| Formula | Space group | System | Method | Remark | Result | lab value |
|---|---|---|---|---|---|---|
| ScInN2 | P4/mmm | - | r2SCAN | - | arithmetic mean of the Voigt and Reuss shear moduli 126.6 GPa; polycrystalline Young's modulus (Hill) 313.2 GPa; elastic stiffness c11 395.2 GPa; elastic stiffness c12 76.37 GPa; elastic stiffness c13 131.8 GPa | - |
| Sc2YGa3N6 | Pm | - | MACE-MPA-0 (machine-learned potential) | - | ΔHf -0.91 eV per atom | - |
| Sn2MgS3 | P4/nmm | - | LDA | - | calculated smallest valence-to-conduction band gap at the same k-point 0.670 eV | - |
| zincblende boron nitride | - | - | r2SCAN+rVV10 | - | atomic volume 5.9 A^3/atom | volume 5.91 Å³/atom (diffraction) |
| Ti2SiGe | Pmmm | - | PBEsol | - | lattice parameter a 3.628 Å; unit-cell edge length b 3.769 Å; unit-cell edge length c 4.346 Å; crystal density 5.490 g/cm^3; mean nearest-neighbour (NN) spacing 2.615 Å | - |
| HfZrN2 | P4/nmm | ε_biax = -3.6% in the (110) plane | PBE | - | mean density of states in a window of roughly ±0.4 eV centred on EF 0.281 states/eV per atom | - |
| In6TeSe2S3 | Cm | -3.6% uniaxial strain along [100] | LDA | - | hole effective mass mh* harmonically averaged over directions 0.132 m_0 | - |
| Cu2Ge2Se3Te | Pm | in the Sn2Ge2Se3Te lattice | LDA | - | calculated bandgap 0.00 eV | - |
| Cd3PSb | Cmme | - | PBEsol | - | crystal density 6.309 g/cm^3; mean nearest-neighbour (NN) spacing 2.688 Å; lattice parameter a 7.991 Å; unit-cell edge length b 9.783 Å; unit-cell edge length c 6.598 Å; mean distance between the antimony site and the 6 closest atoms 2.965 Å | - |
| WMoS2Se2 | Pm | - | PBE+D3(BJ) | - | lowest Γ-point phonon frequency excluding acoustic modes (imaginary reported as negative) 122.7 1/cm | - |
| HgInGaTe4 | I-4 | ε_biax = +1.5% in the (001) plane | PBE | - | calculated bandgap 0.60 eV | - |
| LaYCr2O6 | R3 | uniaxially strained by -1% along [0001] | PBE | - | mean lateral strain ε_lat 0.458 % | - |
| HgZnS2 | P3m1 | +1% biaxial strain in the (11-20) plane | PBEsol | - | average electron effective mass 0.06 m_0 | - |
| TaW3S8 | Pmm2 | at 8 GPa | r2SCAN+D3(BJ) | - | atomic volume 16.5 A^3/atom | - |
| In8NAs4Sb3 | P3m1 | - | PET-OMat-S (machine-learned potential) | - | atomic volume 30.4 A^3/atom | - |
| MgZnSe2 | P3m1 | - | LAK | - | ΔHf -1.15 eV per atom | - |
| CdZnSSe | R3m | ε_biax = -0.5% in the (0001) plane | Stillinger-Weber (force field) | - | lowest Γ-point phonon frequency excluding acoustic modes (imaginary reported as negative) 93.79 1/cm | - |
| Li4SrSe2I2 | P4/mmm | - | PET-OMAD-S (machine-learned potential) | - | ΔHf -1.37 eV per atom | - |
| Lu4S5O | Cm | - | PBE | - | average first-shell bond length around the Lu site 2.642 Å | - |
| ZnSn3O4 | I4mm | uniaxially strained by +1% along [001] | r2SCAN+D3(BJ) | - | calculated bandgap 1.54 eV | - |
| ZrTiSi2 | Pmm2 | 5 GPa | PBE | - | calculated bandgap 0.00 eV | - |
| AgS | C2/c | ε_biax = -1.6% in the (001) plane | PBEsol | - | mean density of states in a window of roughly ±0.2 eV centred on EF 0.363 states/eV per atom; avg. Fermi velocity vF 5.918 10⁵ m/s; total energy per atom referenced to zero strain 2.018 meV/atom; mean in-plane stress σ∥ (positive = tensile) -0.990 GPa | - |
| BaPb2Sb2 | Cmc21 | - | PET-OMat-S (machine-learned potential) | without LO-TO splitting | top zone-centre optical mode 119 1/cm | - |
| CuZnO2 | P3m1 | at 12 GPa | PBEsol | - | mean density of states in a window of roughly ±0.2 eV centred on EF 0.597 states/eV per atom; avg. Fermi velocity vF 2.360 10⁵ m/s; enthalpy relative to the Cm phase -11.03 meV/atom | - |
| NbMoSSe3 | P3m1 | +1% biaxial strain in the (0001) plane, other dimensions held | PBE+SOC | - | calculated bandgap 0.00 eV | - |
| CsCl-type LiMg | - | - | MACE-MPA-0 (machine-learned potential) | without LO-TO splitting | top zone-centre optical mode 323 1/cm | - |
| trigonal caesium antimony bromide | - | - | PBE | - | lattice parameter a 8.150 Å; unit-cell edge length c 9.954 Å; crystal density 3.949 g/cm^3; mean nearest-neighbour (NN) spacing 3.045 Å; shortest Cs nearest-neighbour distance 4.040 Å; d_max from Cs to its first coordination shell 4.122 Å | a = 7.896, c = 9.699 Å (trigonal layered halide perovskite, synchrotron powder XRD) |
| CsInO2 | P63/mmc | 16 GPa | LDA | - | average electron effective mass 0.33 m_0 | - |
| B2NP | P-6m2 | - | vdW-DF2 | without LO-TO splitting | top zone-centre optical mode 1305 1/cm | - |
| Sr2HfZrO6 | I4/m | - | r2SCAN | without LO-TO splitting | top zone-centre optical mode 819 1/cm | - |
| K2TaNbO6 | Pmm2 | - | PBEsol | doubtful: it includes the strain energy of another functional's geometry | ΔHf -2.66 eV per atom | - |
| BiSb3Se2Te4 | Imm2 | - | PET-MAD-S 1.6 (machine-learned potential) | - | atomic volume 30.7 A^3/atom | - |